Task: estimate the PBEsol result for IrAl$_{5}$ (Pmmm, #47).
Answer: mean density of states in a window of roughly ±0.2 eV centred on E$_{F}$ 0.372 states/eV per atom

Q: What does PBEsol give for K$_{4}$PdPtH$_{4}$ (Cmmm, #65)?
A: The Debye temperature derived from elastic moduli is 204.6 K.

Task: estimate the HSE06 result for zinc blende GaN (F-43m, #216) (-2% biaxial strain in the (110) plane).
Answer: calculated E$_{g}$ 3.1 eV
When unstrained GaN (β, F-43m) is measured, the band gap is 3.23 eV (300 K, direct).

Task: estimate the r2SCAN result for L12 VIr$_{3}$ (+1.5% uniaxial strain along [001]).
Answer: average volume per atom 14 Å³ per atom
Experimentally, unstrained VIr3 (Pm-3m) has a volume of 13.85 Å³/atom (diffraction).

Q: What does vdW-DF-C09 give for half-Heusler TiPdSn?
A: The calculated smallest valence-to-conduction band gap at the same k-point is 1.185 eV.

Q: What does HSE06 give for Ba$_{2}$Ca$_{4}$HfO$_{8}$ (I4/mmm, #139)?
A: The average volume per atom is 17 Å³ per atom.

Task: estimate the MS-B86bl result for Sc$_{2}$C (Pnnm, #58).
Answer: mean density of states in a window of roughly ±0.2 eV centred on E$_{F}$ 0.827 states/eV per atom

Q: What does r2SCAN give for Al$_{2}$SSe$_{2}$ (I4$_{1}$md, #109) (remark: doubtful: two programs disagree under PBEsol)?
A: The average nearest-neighbor distance is 2.290 Å.

Q: What does PET-OMat-S (machine-learned potential) give for Mg$_{2}$BeCd$_{3}$Te$_{6}$ (P3m1, #156)?
A: The min. optical phonon freq. at Γ (imag. as negative) is 20.21 1/cm, the orientation-averaged phonon thermal conductivity at 300 K is 2.224 W/m-K, the lattice contribution to the thermal conductivity normal to the c axis at 300 K is 2.292 W/m-K, the lattice contribution to the c-axis thermal conductivity at 300 K is 2.088 W/m-K and the orientation-averaged phonon thermal conductivity at 300 K for isotopically pure material is 2.257 W/m-K.

Q: What does HSE06 give for Ti$_{2}$AgAl$_{3}$ (Cmmm, #65) (-0.75% biaxial strain in the (010) plane) (remark: without LO-TO splitting)?
A: The ω$_{max}$(Γ) is 348 1/cm.

Q: What does HSE06 give for YCu$_{2}$Ag$_{2}$Zn$_{2}$ (Imm2, #44)?
A: The mean density of states in a window of roughly ±0.4 eV centred on E$_{F}$ is 0.374 states/eV per atom, the highest phonon frequency at q = 0 for the cell used in the calculation is 228.3 1/cm and the ΔH$_{mix}$ relative to YCu$_{4}$Zn$_{2}$ (I4/mmm) and YAg$_{4}$Zn$_{2}$ (I4/mmm) is 22.33 meV per atom.

Q: What does r2SCAN+D3(BJ) give for rock salt CaO (+0.8% uniaxial strain along [110])?
A: The total (electronic + ionic) dielectric constant is 14.
As measured, unstrained CaO (NaCl type, Fm-3m) has a static permittivity of 11.8.

Task: estimate the PBEsol result for 6H-SiC (P6$_{3}$mc, #186) (+1.6% biaxial strain in the (0001) plane).
Answer: min. optical phonon freq. at Γ (imag. as negative) 139.8 1/cm, orientation-averaged phonon thermal conductivity at 300 K 280.8 W/m-K, lattice contribution to the thermal conductivity normal to the c axis at 300 K 317.1 W/m-K, lattice contribution to the c-axis thermal conductivity at 300 K 208.1 W/m-K and orientation-averaged phonon thermal conductivity at 300 K for isotopically pure material 311.7 W/m-K
In the lab, SiC (6H, P63mc) shows a thermal conductivity of 4.9 W/(cm K) (single crystal, in the basal plane, 300 K, n-type, N impurity 1e17 per cm3, longitudinal heat flow). In the lab, unstrained SiC (6H, P63mc) shows a thermal conductivity of 4.9 W/(cm K) (300 K) and a thermal conductivity of 273 W/(m K) (single crystal, along c, 300 K, semi-insulating).

Task: estimate the HSE06 result for K$_{3}$Sc$_{3}$Se$_{2}$STe$_{3}$ (Cm, #8) (+0.8% uniaxial strain along [100]).
Answer: calculated E$_{g}$ 1.7 eV

Q: What does MACE-MPA-0+D3(BJ) (machine-learned potential) give for Ga$_{2}$S$_{3}$ (Cmc2$_{1}$, #36)?
A: The average volume per atom is 20 Å³ per atom.
In experiments on Ga2S3 (Cc), the volume is 21.34 Å³/atom (294 K, diffraction).

Task: estimate the PBEsol result for Nb3V3AlSn (R3).
Answer: formation energy from the elements -0.1 eV atom⁻¹

Task: estimate the LDA result for Cd$_{2}$Pb$_{2}$SeTe$_{3}$ (R3m, #160).
Answer: harmonic mean of the directional hole effective masses 0.538 m0

Task: estimate the SevenNet-0 (machine-learned potential) result for LaYPt$_{2}$ (Amm2, #38).
Answer: B$_{0}$ 93 GPa

Task: estimate the BEEF-vdW result for MgZnSe$_{2}$ (I-42d, #122).
Answer: second-order elastic constant C$_{33}$ 64.91 GPa, second-order elastic constant C$_{44}$ 29.32 GPa, Poisson's ratio (Hill) 0.314, isotropic aggregate V$_{P}$ 4.365 km s⁻¹, transverse sound velocity v$_{t}$ of the polycrystalline aggregate 2.273 km s⁻¹ and Debye temperature derived from elastic moduli 256.9 K

Task: estimate the PET-MAD-S 1.6 (machine-learned potential) result for Zr3Ge3N8 (R-3m).
Answer: min. optical phonon freq. at Γ (imag. as negative) 117.5 1/cm, orientation-averaged phonon thermal conductivity at 300 K 7.235 W/m-K, lattice contribution to the thermal conductivity normal to the c axis at 300 K 5.716 W/m-K, lattice contribution to the c-axis thermal conductivity at 300 K 10.27 W/m-K and orientation-averaged phonon thermal conductivity at 300 K for isotopically pure material 7.308 W/m-K

Q: What does PET-MAD-S 1.6 (machine-learned potential) give for KAuSe$_{2}$ (P4/mbm, #127) (-1% biaxial strain in the (100) plane)?
A: The average volume per atom is 28 Å³ per atom.
As measured, unstrained KAuSe2 (P4/mbm) has a volume of 27.16 Å³/atom (diffraction).

Task: estimate the PET-OMat-S (machine-learned potential) result for ScRhPt₂ (P4/mmm, No. 123) (remark: without LO-TO splitting).
Answer: ω$_{max}$(Γ) 234 1/cm

Q: What does PBEsol give for Cu$_{6}$SnWSeS$_{7}$ (R3m, #160)?
A: The isotropic aggregate V$_{P}$ is 4.302 km s⁻¹, the transverse sound velocity v$_{t}$ of the polycrystalline aggregate is 2.150 km s⁻¹ and the Debye temperature derived from elastic moduli is 265.7 K.

Q: What does PBEsol give for PtRh$_{2}$Cu (Cmmm, #65)?
A: The min. optical phonon freq. at Γ (imag. as negative) is 92.83 1/cm.